Calculated properties

With r2SCAN+rVV10, we obtain for triclinic Pb₇SnTe₈ (space group No. 2) a magnetic moment per atom of 0.00 Bohr magnetons per atom. With DFT (r2SCAN), we obtain for orthorhombic MgBeF₄ (space group No. 63) a formation energy from the elements of -3.63 eV per atom. Calculations on a (041) slab of orthorhombic Ba₂Sr₃NiCu₄ (space group No. 63) with DFT (r2SCAN) yield a specific surface energy of 0.37 J/m². Calculations on orthorhombic stannic pyrophosphate (space group No. 19) with r2SCAN+rVV10 yield a mean atomic volume of 13.5 Å³ per atom. In experiments on SnP2O7 (Pa-3), the volume is 14.04 Å³/atom (diffraction). With DFT (r2SCAN), we obtain for monoclinic TiTa₂CO₂ (space group No. 6) a D_calc of 11.14 g/cm^3, a cohesive energy of the solid of 7.38 eV per atom and a density of states at the Fermi energy of 0.108 per eV per atom. With DFT (r2SCAN), we obtain for Ca2ErTaO6 (space group P21/c) (remark: without LO-TO splitting) a highest-frequency Γ mode without LO–TO splitting of 796 cm-1. Calculations on orthorhombic CsSc₄GeN₃ (space group No. 63) with DFT (r2SCAN) yield a formation energy from the elements of -1.51 eV per atom. With DFT (r2SCAN), we obtain for orthorhombic NiPdSi (space group No. 62) a modulus of rigidity (G) of 66 GPa and a modulus of elasticity in tension of 178 GPa. With DFT (r2SCAN), we obtain for trigonal Mn₂Co₃Ge (space group No. 164) a K0 of 208 GPa. Calculations on Ti7C5As4 (space group R-3m) with DFT (r2SCAN) yield a D_calc of 5.59 g/cm^3, a decomposition energy ΔEd (compound minus competing phases) of 145 meV/atom, a cohesive energy of the solid of 5.90 eV per atom and a density of states at the Fermi energy of 0.48 per eV per atom. Calculations on a (101̄0) slab of hexagonal Zr₂CO (space group No. 194) with DFT (r2SCAN) yield a workfunction of 2.99 eV. Calculations on monoclinic WS₄ (space group No. 15) with r2SCAN+rVV10 yield a formation energy from the elements of -0.31 eV per atom.